DFT results

Crystal & Symmetry & Case & Theory & Calculated VBM–CBM gap [eV] & experiment \\
\hline
TaIrTe$_4$ & Pmn2$_1$, No. 31 & - & DFT-LDA & 0.00 & - \\
RuCoPt3Al5 & Amm2 & - & GGA-PBEsol & 0.00 & - \\
TiNiSi$_2$(100) & Pmn2$_1$, No. 31 & slab thickness = 3.8 Å & revPBE & 0.00 & - \\
diamond-cubic Ge(110) & - & 10.0 Å layer with hydrogen surface passivation & GGA-PBE & 0.57 & - \\
rock-salt SnTe & Fm-3m & (001) surface, 15.7 Å film & HSE & 0.48 & bulk SnTe (rock-salt, Fm-3m): band gap 0.3 eV (0 K, direct) \\
ordered Sn$_{0.5}$Ge$_{0.5}$Te$_{0.75}$Se$_{0.25}$ & Cm, No. 8 & - & HSE & 0.32 & - \\
Ti2TaNbB8 & Pmmm & - & GGA-PBE & 0.00 & - \\
NaBiS$_2$(11$\bar{2}$0) & R$\bar{3}$m, No. 166 & slab thickness = 6.0 Å & DFT-LDA & 0.45 & NaBiS2 (alloy, Fm-3m): band gap 1.4 eV (nanostructure, optical absorption) \\
PbBr$_2$ & P6$_3$mc, No. 186 & - & HSE03 & 3.13 & PbBr2 (Pnma): band gap 4.1 eV (8 K, two-photon excitation spectroscopy) \\
rock salt YN & Fm$\bar{3}$m, No. 225 & - & HSEsol & 0.98 & band gap 1.5 eV \\
MgMnGe(100) & P4/nmm, No. 129 & slab thickness = 7.8 Å & vdW-DF-C09 & 0.00 & - \\
ordered Sn$_{0.5}$Ge$_{0.5}$O$_2$ & Cmmm, No. 65 & - & HSE06@PBE & 2.35 & - \\
CoCuAl$_2$(010) & Pmc2$_1$, No. 26 & slab thickness = 5.1 Å & vdW-DF-C09 & 0.00 & - \\
AlIn$_5$N$_6$ & P31m, No. 157 & - & PBE0@PBE & 1.66 & - \\
YGaAlN$_3$ & Cm, No. 8 & - & revPBE & 2.51 & - \\
CdCl2 & R-3m & sheet, 5 layers & r²SCAN & 4.24 & bulk CdCl2 (R-3m): band gap 6.4 eV (single crystal, near-normal-incidence reflectance) \\
Na$_2$ZnS$_2$ & Ibam, No. 72 & - & B3LYP & 3.96 & - \\
MoSSe & Imm2, No. 44 & freestanding sheet, 2-layer stack & vdW-DF2 & 1.10 & MoSSe (P3m1): band gap 1.96 eV (film, 1 layer, 13 K, scanning tunnelling spectroscopy) \\
2H-AlP(10$\bar{1}$0) & - & slab thickness = 16.6 Å & PBE+D3 & 1.81 & bulk AlP (F-43m): band gap 2.52 eV \\
LaSi$_2$TaO$_8$(100) & I$\bar{4}$m2, No. 119 & slab thickness = 3.4 Å & HSE & 3.28 & - \\
SrZn$_2$N$_2$(11$\bar{2}$0) & P$\bar{3}$m1, No. 164 & slab thickness = 7.1 Å & DFT-LDA & 0.34 & bulk SrZn2N2 (P-3m1): band gap 1.6 eV (powder) \\
BiSbSe$_2$Te & R3m, No. 160 & freestanding sheet, 2-layer stack & r²SCAN+D3(BJ) & 0.93 & bulk BiSbSe2Te (tetradymite solid solution, R-3m): band gap 0.3 eV (77 K, scanning tunneling spectroscopy) \\
NbCd$_3$ & - & (111)-cut slab, about 12 Å thick, with lead in place of the outermost cadmium & GGA-PBEsol & 0.00 & - \\
CdZnSeTe & R3m & (11-20) surface, 8.8 Å film & PBE+D3 & 1.48 & - \\
Sb$_2$Se$_3$ & - & freestanding sheet & PBE0@PBE & 1.53 & - \\
AlB$_3$N$_3$P(010) & Cm, No. 8 & slab thickness = 7.0 Å & LAK & 1.29 & - \\
ordered CdS$_{0.2}$Se$_{0.4}$Te$_{0.4}$(11$\bar{2}$0) & R3m, No. 160 & slab thickness = 4.5 Å & PBE+D3 & 2.04 & - \\
TiWS$_4$ & Cm, No. 8 & - & rev-vdW-DF2 & 0.00 & - \\
CdH$_2$O$_2$ & P$\bar{3}$m1, No. 164 & freestanding sheet, 4-layer stack & optB88-vdW & 1.79 & CdH2O2 (P-3m1): band gap 4.45 eV (nanostructure, 40 nm, optical absorption) \\
Ag2Au3In5 & Pm & - & GGA-PBEsol & 0.00 & - \\
HfZrH4 & C2/m & (010) surface, 5.3 Å film & DFT-LDA & 0.00 & - \\
Bi$_3$SbSe$_3$Te$_3$(010) & Cm, No. 8 & slab thickness = 8.5 Å & GGA-PBE & 0.74 & - \\